{"formula": "Ru4RhAl5", "case": "(110) film, about 9 Å thick ({310} on the underlying cubic axes), with In for the outermost Al", "xc": "HSE12s+SOC", "work function [eV]": 3.99}
{"formula": "monoclinic C8Mg3Sr", "sg": "Cm, no. 8", "xc": "r²SCAN", "formation energy [eV per atom]": 0.21}
{"formula": "monoclinic NaSrBO3 (sodium strontium orthoborate)", "sg": "C2/m, no. 12", "xc": "r²SCAN", "electron effective mass [electron masses]": 0.51}
{"formula": "orthorhombic Cd3Te8Zn5", "sg": "Pmm2, no. 25", "case": "neutral Cd-on-Zn antisite (Cd_{Zn}) (site 1 of 4), cell size N_atoms = 32", "xc": "HSE", "calculated widest gap near the Fermi level [eV]": 1.840, "calculated gap between filled and empty levels [eV]": 1.840}
{"formula": "rhombohedral MoW7", "sg": "R-3m, no. 166", "case": "neutral Mo vacancy defect (v_{Mo}), cell size N_atoms = 32", "xc": "N12", "remark": "doubtful", "density of states within about 0.4 eV of the Fermi level [states/eV per atom]": 0.478}
{"formula": "MgPt2Ga", "sg": "P63/mmc", "xc": "PET-OMat-S (machine-learned potential)", "formation energy [eV per atom]": -0.70}
{"formula": "cubic IrNiSi", "sg": "F-43m, no. 216", "xc": "GGA-PBEsol", "density of states within about 0.2 eV of the Fermi level [states/eV per atom]": 0.410, "mean Fermi velocity [10⁵ m/s]": 7.076, "shear modulus (Hill average) [GPa]": 82.36, "Young's modulus (Hill average) [GPa]": 221.0, "elastic constant C11 [GPa]": 376.1, "elastic constant C12 [GPa]": 161.3}
{"formula": "YZnNiGe2", "sg": "I-4m2", "case": "Hf substituting for Y, 1 in 5", "xc": "r²SCAN", "lattice constant a [Å]": 3.977, "lattice constant c [Å]": 10.39, "mean distance from the doped site to its 16 nearest neighbours [Å]": 3.154, "change in volume per atom [%]": -1.892}
{"formula": "tetragonal B2Ta3", "sg": "P4/mbm, no. 127", "xc": "HSE", "density of states within about 0.4 eV of the Fermi level [states/eV per atom]": 0.218}
{"formula": "tetragonal CuMg7O8", "sg": "P4/mmm, no. 123", "case": "neutral O vacancy defect (v_{O}) (site 1 of 4), cell size N_atoms = 64", "xc": "r²SCAN", "mean outward shift of the defect site's first shell of neighbours [Å]": 0.176, "largest shift of a host atom [Å]": 0.220}
{"formula": "Au7Ag6", "sg": "R-3m", "case": "(10-11) surface, 13.9 Å film", "xc": "vdW-DF-C09", "remark": "doubtful: it includes the strain energy of another functional's geometry", "surface energy [J/m²]": 1.28}
{"formula": "orthorhombic CaCuLaSe2Te", "sg": "Cmcm, no. 63", "case": "Zn atom occupying a Cu lattice site (Zn_{Cu}), sublattice concentration 1/6", "xc": "vdW-DF3-opt1", "substitution energy [eV]": 0.47}
{"formula": "monoclinic S2Sb6Se2Te5", "sg": "C2/m, no. 12", "xc": "r2SCAN+D3(BJ)", "calculated band gap [eV]": 0.39}
{"formula": "Ni2SnTe2", "sg": "P63/mmc", "case": "sheet, 1 layer", "xc": "HSE06+D3(BJ)", "density of states within about 0.2 eV of the Fermi level [states/eV per atom]": 0.324}
{"formula": "tetragonal AsSU(100) slab", "sg": "P4/nmm, no. 129", "case": "7.6 Å thin film", "xc": "LDA", "calculated band gap [eV]": 0.00, "observed": "bulk AsSU (P4/nmm): band gap 0 eV (a metal, no gap)"}
{"formula": "BaV2P4O14", "sg": "P-1", "xc": "GGA-PBEsol", "lattice constant a [Å]": 6.155, "lattice constant b [Å]": 6.269, "lattice constant c [Å]": 7.892, "observed": "a = 6.269, b = 7.864, c = 6.159 Å (on the paper's own axes)"}
{"formula": "MoRh7", "sg": "Fm-3m", "case": "neutral Rh-on-Mo antisite, 32-atom cell", "xc": "HSE", "density of states within about 0.4 eV of the Fermi level [states/eV per atom]": 0.856}
{"formula": "tetragonal IrV(101) slab", "case": "4.4 Å thin film", "xc": "MS-PBEl", "work function [eV]": 4.57}
{"formula": "tetragonal Ag2CuSe4Sn", "sg": "I-42m, no. 121", "case": "neutral Ag-on-Sn antisite (Ag_{Sn}), cell size N_atoms = 32", "xc": "r²SCAN", "mean outward shift of the defect site's first shell of neighbours [Å]": -0.016, "largest shift of a host atom [Å]": 0.100}
{"formula": "cubic NNi2W3", "sg": "P4132, no. 213", "case": "neutral Ni vacancy defect (v_{Ni}), cell size N_atoms = 24", "xc": "r²SCAN", "largest shift of a host atom [Å]": 0.079}
{"formula": "hexagonal GePdTi", "sg": "P-62m, no. 189", "case": "Cd atom occupying a Ge lattice site (Cd_{Ge}) (next to 6 Pd and 3 Ti), sublattice concentration 1/9", "xc": "mBEEF", "remark": "doubtful: it includes the strain energy of another functional's geometry", "substitution energy [eV]": 2.10}
{"formula": "PtIn2", "sg": "Fm-3m", "xc": "GGA-PBEsol", "density of states within about 0.4 eV of the Fermi level [states/eV per atom]": 0.380}
{"formula": "LaPt3Al2", "sg": "P6/mmm", "case": "Pb substituting for Al, 1 in 12", "xc": "PET-OMAD-S (machine-learned potential)", "substitution energy [eV]": 2.43}
{"formula": "tetragonal Bi2Ca4Sb", "sg": "I-42d, no. 122", "xc": "rMS-RPBEl", "density of states within about 0.4 eV of the Fermi level [states/eV per atom]": 0.586}